MgZnS<sub>2</sub> in P-4m2 by the study of doping limits (r²SCAN, against HSE06's band edges) => upper limit of the Fermi level under n-type doping, measured down from the CBM 0.02 eV, VBM-referenced Fermi energy at the hole-doping limit 0.19 eV
ZrTa<sub>3</sub>N<sub>6</sub> in P2<sub>1</sub>/m, (30-1) surface plane by DFT (r2SCAN) => work function Φ 4.69 eV
RbLuZnSe<sub>3</sub> in Cmcm by DFT (r2SCAN) => calculated bandgap 2.64 eV
Hf2Pd3Zn in P-3m1, neutral Zn vacancy, Zn-rich by DFT (r2SCAN) => energy of formation 1.06 eV
W<sub>2</sub>Si in I4/mcm, (101) surface plane by DFT (r2SCAN) => surface energy σ 2.63 J/m2
Hf<sub>12</sub>TiN<sub>7</sub> in R-3, (3-1-21) surface plane by DFT (r2SCAN) => surface energy σ 1.97 J/m2
AlVO<sub>3</sub> in R-3, (11-23) surface plane by DFT (r2SCAN) => surface energy σ 1.71 J/m2
Ge in P43212 by DFT (r2SCAN) => cell volume per atom 20.9 Å3/atom [lab value: volume 20.45 Å³/atom (diffraction)]